Computed values

[PET-OMat-S (machine-learned potential)] YbAg2 (Fd-3m): mean atomic volume = 20.9 Å³/atom; vs observed: YbAg2 (Imma): volume 22.93 Å³/atom (diffraction)
[OFR2] Li5PO (P4/mmm): mean atomic volume = 10.9 Å³/atom
[DFT-PBEsol] BaPb2Te3 (P-3m1), (0001) biaxial strain, ε = +0.5%: mean atomic volume = 36.3 Å³/atom
[SevenNet-l3i5 (machine-learned potential)] Zr2NiGeSi (C2/m), (001) biaxial strain, ε = +1.2%: mean atomic volume = 16.8 Å³/atom
[r²SCAN+SOC] Zr2TaVGe2 (Immm): mean atomic volume = 17.7 Å³/atom
[rev-vdW-DF2] C5P4 (R3c): mean atomic volume = 20.7 Å³/atom
[DFT-PBEsol] Mg4Cd2STe5 (P3m1): mean atomic volume = 24.9 Å³/atom
[PET-OMat-S (machine-learned potential)] MgZnHg2SeTe3 (Pm): mean atomic volume = 32.4 Å³/atom
[vdW-DF3-opt2] SiCl4 (I-43m): mean atomic volume = 31.7 Å³/atom
[MACE-MPA-0+D3(BJ) (machine-learned potential)] LaYScAlO6 (R3): mean atomic volume = 11.8 Å³/atom
[HSE06+D3(BJ)] C4H4N8O2 (P2_1/c), pressurized to 4.5 GPa: mean atomic volume = 8.5 Å³/atom; vs observed: C4H4N8O2 (P21/c) at ambient pressure: volume 10.03 Å³/atom (153 K, diffraction)
[LAK] γ′-Pt3Al, (110) biaxial strain, ε = +0.8%: mean atomic volume = 15.3 Å³/atom